GGA-PBEsol predicts that Sr3ZrTiRuO9 [P3m1] (ε_[0001] = -2.4%, uniaxial) has a max. atomic spin moment ms of 1.023 μ_B, a strain energy of 4.776 meV per atom and a uniaxial stress (tension positive) of -5.116 GPa.
r²SCAN predicts that lead iron tantalate (Pb2FeTaO6) [Fm-3m] (ε_[111] = +1%, uniaxial) (remark: not the ground state) has a max. atomic spin moment ms of 3.966 μ_B, a strain energy of 0.962 meV per atom and a uniaxial stress (tension positive) of 2.335 GPa. Experiment gives unstrained Pb2FeTaO6 (alloy, R3m) an ordered moment of 3.08 μB (for Fe, 10 K, neutron powder diffraction).
GGA-PBEsol predicts that B2 ErZn [Pm-3m] has a max. atomic spin moment ms of 2.389 μ_B.
r²SCAN predicts that chromium niobate (CrNbO4) [Cmmm] (spin-polarized, FM) has a max. atomic spin moment ms of 2.415 μ_B.
GGA-PBE gives YCoGa [Pnma] a max. atomic spin moment ms of 0.000 μ_B.
r²SCAN predicts that Mn4Fe3AgO12 [Im-3] has a max. atomic spin moment ms of 4.040 μ_B.
r²SCAN gives VAl2P3O12 [C2] a max. atomic spin moment ms of 1.830 μ_B.
PBE+U gives Ba3RuFeO6 [R-3c] a max. atomic spin moment ms of 3.830 μ_B.
PBE+U gives K2CaCo2F8 [R-3m] a max. atomic spin moment ms of 2.750 μ_B.
DFT-LDA predicts that LaCo5 [Cccm] (ε_[010] = -1.2%, uniaxial) has a max. atomic spin moment ms of 1.223 μ_B, a strain energy of 0.554 meV per atom and a uniaxial stress (tension positive) of -1.245 GPa. In experiments on unstrained LaCo5 (P6/mmm), the ordered moment is 1.6 μB (for Co, 293 K, time-of-flight neutron powder diffraction).
LAK gives nickel oxide (NiO) [R-3m] a max. atomic spin moment ms of 1.585 μ_B. Measurements on it find an ordered moment of 1.8 μB (NaCl type, rhombohedrally distorted, for Ni).
GGA-PBE predicts that europium(II) carbonate (EuCO3) [R3m] (at p = 3 GPa) has a max. atomic spin moment ms of 6.651 μ_B.